Simulation summary

compound & space group & functional & ion-clamped dielectric constant (r²SCAN) & lab value \\
\hline
ZnGeF$_{6}$ & R$\bar{3}$ & r2SCAN & 2.16 & - \\
β-SnSe & - & r2SCAN & 21.98 & SnSe (Pnma): electronic permittivity = 18 (single crystal, along b, 295 K, far-infrared reflectance) \\